Compound; Symmetry; System; Method; Remark; Electron affinity [eV]; experimental value
α-quartz GeO₂; -; (0001) face, 5.6 Å film; PBE; -; 5.73; -
monoclinic Be₃ZnSTeSe₂; Cm; (010) face, 11.4 Å film; PBE; -; 4.14; -
tetragonal BSbO₄; I4₁/amd; (110) face, 8.9 Å film; HSE06@PBE; -; 6.13; -
monoclinic Ga₂AsP; Cm; (010) face, 5.9 Å film; LDA; -; 4.81; -
Ba2LaNbO6; C2/m; (010) surface, 12.3 Å film; PBE; -; 2.46; -
trigonal MgHgZnTe₃; P3m1; (112̄0) face, 11.2 Å film; PBE; -; 3.77; -
trigonal WSeTe; P3̄m1; atomically thin sheet, 2 layers; LDA; doubtful; 4.76; -
trigonal LaY₃O₆; P3m1; (112̄0) face, 5.6 Å film; r2SCAN+rVV10; -; 1.19; -
Li4SiGeO6; Cm; (010) surface, 4.7 Å film; WC; -; 1.71; -
trigonal SnO₂; P3̄m1; atomically thin sheet, 2 layers; PBE+D3(BJ); -; 6.04; SnO2 (P42/mnm): electron affinity = 4.8 eV
SiSn; P3m1; (11-20) surface, 8.5 Å film, hydrogen-capped; HSE06@PBE; -; 3.16; -
InAl4P5; R3m; (11-20) surface, 5.9 Å film; PBE+D3(BJ); -; 5.21; -
monoclinic Hf₃S₂Se₂Te₂; C2/m; atomically thin sheet, 2 layers; r2SCAN+D3(BJ); -; 4.94; -
monoclinic GeSiO₄; P2₁; (001) face, 21.4 Å film; PBE0@PBE; -; 4.67; -
monoclinic InGaSe₂; Cm; atomically thin sheet, 2 layers; vdW-DF2; doubtful; 4.62; -
monoclinic InCu₃O₂; P2; (100) face, 4.6 Å film; PBE; -; 3.54; -
β-Si3N4; P63/m; (0001) surface, 7.3 Å film; PBE; -; 3.93; Si3N4 (amorphous): electron affinity = 2.1 eV
4H-ZnS; -; (112̄0) face, 7.6 Å film; PBE0; -; 2.67; ZnS (zincblende, F-43m): electron affinity = 3.9 eV
monoclinic GeSSe; P2/m; atomically thin sheet, 1 layer; r2SCAN; -; 5.79; -
InTe; -; Cd incorporated on the In sublattice in a sheet, 1 in 18; HSEsol; doubtful; 5.25; -
CsGaS₂-mC16; -; (001) face, 11.1 Å film; PBE+D3(BJ); -; 2.58; -
CdZnS2; R3m; (11-20) surface, 7.9 Å film; PW91; -; 3.88; -
SrH2; -; (001) film, about 14 Å thick; PBE; -; 1.21; -
monoclinic SnSiGe; Cm; (010) face, 6.3 Å film, hydrogen-capped; PBE0; -; 2.69; -
HInO2; Pmn21; (100) surface, 9.9 Å film; HSE06@PBE; -; 4.54; -
Bi₃SbTe₆; -; atomically thin sheet; optB86b-vdW; -; 4.59; -
tetragonal Pb₄TeSSe₂; P4mm; (110) face, 6.1 Å film; r2SCAN; -; 3.06; -
alpha-SnSe; Pnma; atomically thin sheet, 1 layer; r2SCAN; -; 3.22; SnSe (orthorhombic (GeS-type, Pnma)): electron affinity = 4.03 eV ((100) face, photoemission plus optical absorption)
trigonal Zn₂SSe; P3m1; (112̄0) face, 5.8 Å film; PBE; -; 3.44; -
SbInSeTe₂; -; neutral missing Te atom (next to 3 Sb) in a sheet, 35-atom cell; optB88-vdW; doubtful; 4.44; -
rock-salt NaCl; -; (110) face, 8.0 Å film; PBE+D3; -; 2.05; NaCl (Fm-3m): electron affinity = 0.5 eV (single crystal, from Ag vacuum threshold minus Ag contact barrier, internal photoemission threshold)
stishovite (SiO₂); -; (100) face, 4.2 Å film; RPBE; -; 4.10; SiO2 (amorphous): electron affinity = 0.9 eV (298 K)